formula  symmetry  case  observed  method  remark  result
zinc aluminate spinel  -  -0.5% uniaxial strain along [110]  -  r²SCAN  -  average electron effective mass 0.37 mₑ
Ge4Se3Te  Pm  -  -  ωB97X  -  computed band-gap energy 4.47 eV
SrBaGeS4  P21/m  -2.4% uniaxial strain along [100], other dimensions held  -  GGA-PBEsol  -  average electron effective mass 0.72 mₑ
RuPbO3  P21/m  at 4 GPa  -  rVV10  doubtful: the gap is so narrow that the bands may be inverted  directionally averaged hole effective mass (harmonic mean) 0.463 mₑ
Ge6SSeTe4  P-3m1  -  -  vdW-DF2  doubtful  average electron effective mass 0.14 mₑ
NbTa3Zr2N2  P4mm  +1.6% biaxial strain in the (001) plane, other dimensions held  -  PBEsol+SOC  -  density of states within about 0.2 eV of the Fermi energy 0.650 states/eV per atom
Ga2Se3  P61  -0.5% biaxial strain in the (10-10) plane  unstrained Ga2Se3 (Cc): volume 24.56 Å³/atom (diffraction)  PET-OMat-S (machine-learned potential)  -  V/N 26.2 Å3/atom
TlNa2Cl5  I4mm  -  -  r²SCAN  -  ΔEf -1.38 eV/atom
silver indium sulfide (AgInS2)  R-3m  at 16 GPa  AgInS2 (R-3m) at ambient pressure: volume 19.76 Å³/atom (diffraction)  r²SCAN  -  V/N 17.2 Å3/atom
C4H9NO4Se  Pc  at 3 GPa  -  TASK  -  computed smallest valence-to-conduction band gap at the same k-point 4.672 eV
Al2MoTa2W3  Pm  -  -  r²SCAN  -  V/N 15.9 Å3/atom
Al5InSb6  Pm  +1% biaxial strain in the (001) plane, other dimensions held  -  DFT-LDA  -  computed smallest valence-to-conduction band gap at the same k-point 0.910 eV
AgLa4S7  C2/m  +2.4% biaxial strain in the (010) plane, other dimensions held  -  r²SCAN  -  E_strain 11.37 meV/atom; average in-plane normal stress (+ tensile, − compressive) 2.913 GPa
VK2I5Br  I4mm  -  -  SevenNet-0 (machine-learned potential)  doubtful: it relaxed to a cell whose proportions differ from the given one's by over 8%  V/N 40.3 Å3/atom
ReCrV8  C2/m  -  -  HSE  doubtful: it relaxed to a cell whose proportions differ from the given one's by over 8%  density of states within about 0.2 eV of the Fermi energy 0.806 states/eV per atom
LuRbTe2  P63/mmc  -  -  GGA-PBEsol  -  static k value 13.1
Ni4Cu3Co  P4/mmm  -  -  SCAN+rVV10  doubtful: it includes the strain energy of another functional's geometry  ΔEf 0.05 eV/atom
Co3Ru2Si10  R-3m  -  -  AM05  -  ΔEf -0.48 eV/atom
SbTeSe4  C2/c  +1.5% biaxial strain in the (001) plane, other dimensions held  -  r²SCAN+D3(BJ)  -  mean nearest-neighbor separation 2.801 Å; shortest Te–neighbor distance in the first coordination shell 2.802 Å; d_max from Te to its first coordination shell 2.836 Å
Lu5Se4S  I4/mmm  -1% biaxial strain in the (001) plane  -  r²SCAN  -  lattice strain perpendicular to the (001) planes 0.930 %
Na4TlCl5  Immm  -  -  r²SCAN  -  Hill shear modulus 12.79 GPa; Young's modulus (Voigt–Reuss–Hill average) 32.76 GPa; Poisson's ratio from the Hill-averaged bulk and shear moduli 0.281; longitudinal sound velocity vl (polycrystalline) 3.630 km s⁻¹; transverse wave speed cT in a polycrystalline solid 2.004 km s⁻¹
CsCl-type cesium bromide  Pm-3m  -2.4% biaxial strain in the (110) plane, other dimensions held  -  TPSS  doubtful  directionally averaged hole effective mass (harmonic mean) 1.203 mₑ
LiCoBa2N  P4/mmm  -  -  r²SCAN  -  V/N 24.3 Å3/atom
CeLi3Sb2  P-3m1  +3.6% shear strain between [11-20] and [1-100]  -  WC  -  largest on-site spin moment 0.803 μ_B; E_strain 3.517 meV/atom; shear stress τ 1.444 GPa
WFe2Ni  P4/mmm  -0.8% biaxial strain in the (001) plane  -  DFT-LDA  doubtful  E_strain 1.865 meV/atom; average in-plane normal stress (+ tensile, − compressive) -3.375 GPa
LiPt2  Fd-3m  -  -  SCAN+rVV10  -  ΔEf -0.55 eV/atom
ScSbSe3  -  2D sheet, -0.8% biaxial strain in its plane  -  LAK  doubtful  E_vac − E_VBM 6.70 eV
In3PdIrHf3  P-6  -  -  r²SCAN  -  V/N 19.9 Å3/atom
Sn3TiS7Se  R3m  +2% uniaxial strain along [0001]  -  LAK  doubtful: the k-points may have missed a band edge, or a crossing of bands  computed band-gap energy 1.01 eV
HgLaSbS  R-3m  -  -  HSE  -  computed band-gap energy 0.00 eV
Zr4W  I4/m  -  -  GGA-PBEsol  -  C33 196.9 GPa; C44 38.96 GPa; Poisson's ratio from the Hill-averaged bulk and shear moduli 0.327; longitudinal sound velocity vl (polycrystalline) 4.287 km s⁻¹; transverse wave speed cT in a polycrystalline solid 2.174 km s⁻¹; θD from the mean sound velocity 264.3 K
CoFe3  Immm  -  Fe0.75Co0.25 (alloy, Im-3m): saturation moment per atom 2.45 μB (magnetization)  N12  -  magnetization M 2.31 μ_B/atom